Calculated properties

We ran rVV10 on C<sub>10</sub>H<sub>10</sub>Br<sub>2</sub>N<sub>2</sub> [No. 2] (pressure: 2 GPa) and found that its unit-cell parameter a is 6.469 angstrom, its b-axis lattice constant is 6.836 angstrom, its c-axis lattice parameter is 6.846 angstrom, its density is 2.123 g cm⁻³, its average nearest-neighbour interatomic distance is 1.197 angstrom and its min. C–1NN distance is 1.084 angstrom. In experiments on C10H10Br2N2 (P-1), a = 4.897, b = 7.654, c = 7.971 Å (single crystal, 293 K, single-crystal X-ray diffraction, on the paper's own axes).
We ran r2SCAN+D3(BJ) on C<sub>6</sub>Cl<sub>2</sub>N<sub>2</sub>S<sub>4</sub> [No. 14] (pressure: 6 GPa) and found that its unit-cell parameter a is 3.431 angstrom, its b-axis lattice constant is 7.419 angstrom, its c-axis lattice parameter is 15.11 angstrom, its density is 2.619 g cm⁻³, its average nearest-neighbour interatomic distance is 1.484 angstrom and its min. Cl–1NN distance is 1.697 angstrom. In the lab, C6Cl2N2S4 (P21/c) shows a = 3.85, b = 7.958, c = 15.528 Å (293 K, X-ray diffraction, on the paper's own axes).